Calculated properties

Within DFT-r2SCAN, Sr₂PtInO₆ (Fm3̄m) is found to have a magnetic moment on the platinum atom of 0.33 Bohr magnetons and a magnetic moment on the oxygen atom of 0.09 Bohr magnetons.
Hf₂Ni₂AlBi (I4̄2d) was studied in r2SCAN shifted to the HSE06 gap + SOC, where its calculated absorption onset relative to the band gap equals 0.38 eV, its photon energy hν at the 10 per micron onset of direct absorption equals 1.27 eV, its α at 589 nm (direct transitions only) equals 46 per μm and its η_max of an ideal 0.5 μm thick solar cell (direct transitions only) equals 10.1 %.
K₂CrBr₄ (P4/mmm) was studied in r2SCAN+U+rVV10, where its maximum sphere-projected spin moment equals 3.51 Bohr magnetons.
Zr₃RhPt₂ZnAl₂ (Amm2) was studied in DFT-r2SCAN, where its E_form equals -0.99 eV/atom.
Ce₆RuBr₁₀ (P1̄) was studied in r2SCAN+U, where its zz component of the Ru electric-field-gradient tensor in its principal axis system equals -22.5 ×10²¹ V/m², its Ru-site field-gradient asymmetry parameter equals 0.12, its Ru quadrupolar coupling constant CQ (absolute value) equals 250 MHz and its highest pure quadrupole resonance frequency of ruthenium equals 74.9 MHz.
Within r2SCAN+rVV10, Cs3SmTb2Te6 (C2/m) is found to have a m*_DOS (electrons) of 1.2 m0, a 300 K effective density of conduction-band states NC of 3.3e+19 cm^-3, an energy separation to the next conduction band of 0.28 eV, an effective mass (holes) of 0.53 m0, a hole DOS effective mass of 1.1 m0 and an effective DOS Nv (T = 300 K) of 2.8e+19 cm^-3.
C₆H₂₄F₂N₁₂O₁₀P₂ (P1) was studied in r2SCAN+rVV10, where its volume equals 8.8 Å³/atom. Experimentally, it has a volume of 9.43 Å³/atom (297 K, diffraction).
Within DFT-r2SCAN, Ti₂PtIn (P4/mmm) is found to have a fractional change in magnetic moment per fractional change in volume of 0.87 and an inverse volume compressibility of 148 GPa.
Within GW (G₀W₀@r2SCAN), aluminium tetraoxycarbide (Cmc2₁) is found to have a calculated minimum vertical gap between the valence and conduction bands of 6.39 eV, a quasiparticle residue at the top of the valence band of 0.80 and a quasiparticle weight at the conduction band minimum of 0.85.
C₈H₁₄CoO₁₂ (P1̄) was studied in DFT-HSE06, where its magnitude of the largest Co magnetic moment within atomic spheres equals 2.64 Bohr magnetons.
Within DFT-r2SCAN, Mg₄AuSn (R3̄m) is found to have a gold 5d density of states at the Fermi energy per eV per gold atom of 0.023, a tin 5s density of states at the Fermi energy per eV per tin atom of 0.032 and a tin 5p density of states at the Fermi energy per eV per tin atom of 0.63.
Within DFT-r2SCAN, TaMnNi₂ (P4/mmm) is found to have a density of electronic states at εF of 0.40 per eV per atom.
Within DFT-HSE06, Cs2RhCl2F4 (I4/mmm) is found to have a calculated minimum vertical gap between the valence and conduction bands of 2.02 eV.
La₂Rh₃Ir₂B₄ (Fmmm) was studied in DFT-r2SCAN, where its shortest Ir–B distance equals 2.13 angstrom, its shortest Rh–B distance equals 2.20 angstrom and its shortest La–B distance equals 3.05 angstrom.
Within r2SCAN+rVV10, C₃₈H₃₀CuN₄O₄ (P1̄) is found to have a zz component of the Cu electric-field-gradient tensor in its principal axis system of 4.23 ×10²¹ V/m², a Cu-site field-gradient asymmetry parameter of 0.82, a Cu quadrupolar coupling constant CQ (absolute value) of 22.5 MHz and a highest pure quadrupole resonance frequency of copper of 12.4 MHz.
MnSnS₃ (Pnma) was studied in DFT-HSE06, where its calculated Eg equals 0.00 eV.
Within DFT-HSE06, yttrium diselenide (Immm) is found to have a calculated Eg of 0.90 eV.
C16H18Cl2N2OZn (P-1) was studied in r2SCAN+rVV10, where its energy separation between the two highest valence bands equals 0.08 eV.
YCu₂ZnGa (Imm2) was studied in DFT-r2SCAN, where its free-carrier plasma energy without interband screening equals 6.23 eV, its minimum Drude plasma frequency over polarization directions equals 5.72 eV, its lowest volume plasmon energy Ep equals 13.36 eV, its plasmonic figure of merit −ε′/ε″ at 633 nm equals 1.6, its solar absorptance αs (opaque) equals 29 % and its fraction of daylight transmitted by a 10-nm-thick film equals 47 %.
Within DFT-r2SCAN, UCo₄Sn (F4̄3m) is found to have a plasma frequency ωp of 1.21 eV, a Fermi-surface rms average of vF of 0.80 ×10⁵ m/s, a ρ0 × λ of 31.2 ×10⁻¹⁶ Ω m² and a spin polarization P of the electric current of -70 %.
Within DFT-r2SCAN, Sc3Mn3Ge2Si (P-62m) is found to have a mean Bader effective charge QB of Sc of 1.52 e, a mean Bader effective charge QB of Mn of 0.15 e, a mean Bader effective charge QB of Ge of -1.78 e and a mean Bader effective charge QB of Si of -1.45 e.
Within DFT-r2SCAN, Mg₃In₁₂Bi (P4/mmm) is found to have a volume-normalized absorption cross section of a small nanosphere in water (400–700 nm) of 4.1 μm²/μm³ and a volume-normalized absorption cross section of a small nanosphere in water (700–1350 nm) of 1.0 μm²/μm³.
Within DFT-r2SCAN, PtZnAl (Cmcm) is found to have a zz component of the Zn electric-field-gradient tensor in its principal axis system of 9.81 ×10²¹ V/m², a Zn-site field-gradient asymmetry parameter of 0.23, a Zn quadrupolar coupling constant CQ (absolute value) of 28.9 MHz, a highest pure quadrupole resonance frequency of zinc of 8.59 MHz, a zz component of the Al electric-field-gradient tensor in its principal axis system of -0.52 ×10²¹ V/m² and an Al-site field-gradient asymmetry parameter of 0.62.
Within DFT-HSE06, HgFe2Cl8 (C2/m) is found to have a calculated Eg of 3.23 eV.